crystal & symmetry & case & lab value & theory & remark & result \\
\hline
CaIn2TiO6 & R3 & - & - & r2SCAN+D3(BJ) & - & calculated maximum gap around the Fermi energy 3.418 eV; calculated gap between the highest occupied and lowest unoccupied levels 3.418 eV \\
monoclinic lead selenate (PbSeO$_4$) & P2$_1$/c & point defect V$_{\mathrm{Pb}}$ (q = 0), supercell of 24 atoms & undoped PbSeO4 (P21/c): band gap = 4.3 eV (powder, diffuse reflectance) & HSEsol & - & calculated maximum gap around the Fermi energy 2.620 eV; calculated gap between the highest occupied and lowest unoccupied levels 1.496 eV \\
scheelite-type calcium molybdate & - & point defect H$_{\mathrm{O}}$, 1 of 16 replaced & undoped CaMoO4 (I41/a): band gap = 4.76 eV (single crystal, optical absorption edge) & HSE06 & - & calculated maximum gap around the Fermi energy 2.737 eV; calculated gap between the highest occupied and lowest unoccupied levels 2.218 eV; net μ$_{spin}$ per cell 1 μ_B \\
tetragonal KNaMg$_2$Bi$_2$ & P4mm & point defect As$_{\mathrm{Bi}}$ (site 1 of 2), 1 of 8 replaced & - & HSE06 & - & calculated maximum gap around the Fermi energy 0.704 eV; calculated gap between the highest occupied and lowest unoccupied levels 0.704 eV \\
Sr4Ti3O10 & I4/mmm & - & Sr4Ti3O10 (I4/mmm): band gap = 3.39 eV (film, 49.3 nm, in the basal plane, ellipsometry and reflectivity) & vdW-DF3-opt2 & - & calculated maximum gap around the Fermi energy 1.861 eV; calculated gap between the highest occupied and lowest unoccupied levels 1.861 eV \\
orthorhombic RbCu$_2$I$_3$ & Pnma & - & - & HSE06 & - & calculated maximum gap around the Fermi energy 3.507 eV; calculated gap between the highest occupied and lowest unoccupied levels 3.507 eV \\
stannite Cu$_2$CdSnTe$_4$ & - & point defect Hg$_{\mathrm{Cu}}$, 1 of 8 replaced & - & HSE06 & - & calculated maximum gap around the Fermi energy 0.531 eV; calculated gap between the highest occupied and lowest unoccupied levels 0.000 eV \\
Ga5As3Sb2 & Cm & Ge substituting for Sb, 1 in 6 & GaAs0.6Sb0.4 (alloy, F-43m): band gap = 0.95 eV (298 K, E0 transition; flash-evaporated films and bulk samples, optical measurement) & HSE06 & - & calculated maximum gap around the Fermi energy 0.477 eV; calculated gap between the highest occupied and lowest unoccupied levels 0.000 eV \\
monoclinic MgCd$_5$Te$_6$ & P2 & - & - & GW (G0W0 from HSE06) & - & calculated maximum gap around the Fermi energy 1.927 eV; calculated gap between the highest occupied and lowest unoccupied levels 1.927 eV \\
monoclinic Cs$_6$Na$_2$Pb$_7$Sb & Cm & middle one of the dopant pairs & - & r2SCAN & - & calculated maximum gap around the Fermi energy 0.334 eV; calculated gap between the highest occupied and lowest unoccupied levels 0.334 eV \\
monoclinic In$_6$GaAlN$_8$ & Pm & point defect V$_{\mathrm{N}}$ (q = 0) (site 7 of 8), supercell of 32 atoms & - & HSE06 & - & calculated maximum gap around the Fermi energy 1.496 eV; calculated gap between the highest occupied and lowest unoccupied levels 0.000 eV \\
monoclinic copper zinc silicon sulfide (Cu$_2$ZnSiS$_4$) & Pc & point defect Ag$_{\mathrm{Zn}}$, 1 of 4 replaced & undoped Cu2ZnSiS4 (orthorhombic, wurtzite-derived, Pmn21): band gap = 3.25 eV & HSE06 & - & calculated maximum gap around the Fermi energy 2.887 eV; calculated gap between the highest occupied and lowest unoccupied levels 0.000 eV \\
monoclinic Mg$_4$Zn$_4$S$_7$Se & Pm & - & - & HSE06 & - & calculated maximum gap around the Fermi energy 3.242 eV; calculated gap between the highest occupied and lowest unoccupied levels 3.242 eV \\
triclinic Sr$_2$AlGeAs & P-1 & - & - & HSE06 & - & calculated maximum gap around the Fermi energy 0.607 eV; calculated gap between the highest occupied and lowest unoccupied levels 0.607 eV \\
tetragonal MgZnSi$_2$P$_4$ & I-4 & - & - & r2SCAN0 & - & calculated maximum gap around the Fermi energy 2.827 eV; calculated gap between the highest occupied and lowest unoccupied levels 2.827 eV \\
monoclinic Cd$_3$Zn$_3$S$_2$Se$_4$ & Pm & point defect H$_{\mathrm{i}}$ (q = 0), supercell of 24 atoms & - & HSE06 & doubtful: the k-mesh, or the interpolation on it, may be too coarse & calculated maximum gap around the Fermi energy 1.703 eV \\